* trigonal Sr₃P₂ (space group P3̄m1): GGA-PBEsol single-crystal elastic constant C33 35.22 GPa, single-crystal elastic constant C44 32.31 GPa, polycrystalline Poisson's ratio ν (Hill average) 0.292, longitudinal sound velocity v_l (polycrystalline) 4.182 km/s, aggregate shear-wave velocity V_S 2.265 km/s, Debye characteristic temperature from elastic data 243.3 K
* hexagonal Rh (space group P6₃/mmc), under biaxial strain of +2% in the (0001) plane, other dimensions fixed: vdW-DF2 calculated electronic band gap 0.00 eV; vs measured: unstrained Rh (Fm-3m): band gap 0 eV (a metal, no gap)
* CaAgSbO4 (space group I-4): B1WC V/N 19.3 A^3/atom
* tetragonal AlGaMn (space group P4₂/mmc): r²SCAN (remark: doubtful) single-crystal elastic constant C44 64.67 GPa, polycrystalline Poisson's ratio ν (Hill average) 0.224, longitudinal sound velocity v_l (polycrystalline) 5.918 km/s, aggregate shear-wave velocity V_S 3.530 km/s, Debye characteristic temperature from elastic data 459.5 K